Formula  Space group  System  measured  Functional  Remark  Result
TaSbSe5  I4mm  -  -  optB88-vdW  -  mean density of states in a window of roughly ±0.2 eV centred on EF 0.438 states/eV per atom
Sc3In2N5  I4/mmm, tetragonal  (001) in-plane biaxial strain of -1%  -  PBE  -  strain energy Es 2.789 meV per atom; mean in-plane stress σ∥ (positive = tensile) -3.603 GPa
BaMnF4  Cmc21  spins alternating (001) planes  BaMnF4 (Cmc21): ordered moment 4.8 μB (for Mn, neutron diffraction)  PBE  -  largest on-site spin moment 4.551 μ_B; ΔE vs. FM start -15.14 meV per Mn atom
Ca2Hg3Sn  R-3m, rhombohedral  -  -  PBE+D3(BJ)  -  frequency of the lowest Γ-point optical mode (negative values denote imaginary frequencies) -39.39 cm⁻¹
MnCuZnAl  P4mm, tetragonal  [100], [001] shear strain component = +1.12%  -  PBEsol  -  net spin moment 0.6 Bohr magnetons per atom
W2MoN3  R3  +1.6% biaxial strain in the (0001) plane  -  PET-MAD-S 1.6 (machine-learned potential)  -  volume 12 Å³/atom
fergusonite YNbO4  -  ε = +2.25% along [001], all other strain components zero  -  r2SCAN+rVV10  doubtful  CBM effective mass 1.35 m_0
Ti2S3Te  R-3m, rhombohedral  -  -  SevenNet-l3i5 (machine-learned potential)  -  volume 22 Å³/atom
NbReS4  -  sheet, +2.4% biaxial strain in its plane  -  PBEsol  -  ionization potential 5.6 eV
SnPbO2  Cmc2_1, orthorhombic  (001) in-plane biaxial strain of +4.5%  -  rev-vdW-DF2  -  calculated minimum direct band gap 1.723 eV
PtSeTe  P3m1, trigonal  -  -  r2SCAN+rVV10  -  Debye temperature derived from elastic moduli 218.4 K
WMoS2Se2  -  sheet  -  PBE  -  electron affinity (EA) 3.7 eV
TiTa3Co8  P3m1, trigonal  -  -  PBE  -  mean density of states in a window of roughly ±0.4 eV centred on EF 1.360 states/eV per atom
L10 NiFe  -  pressure: 3 GPa  -  MACE-MPA-0 (machine-learned potential)  without LO-TO splitting  highest-frequency Γ mode without LO–TO splitting 260 cm⁻¹
orthorhombic LaCrO3  -  -  -  PBE  not the ground state  net spin moment 0.6 Bohr magnetons per atom
Li2In3Sn2Pb  Pmmm  -0.75% biaxial strain in the (001) plane  -  PW91  doubtful  strain energy Es -0.049 meV per atom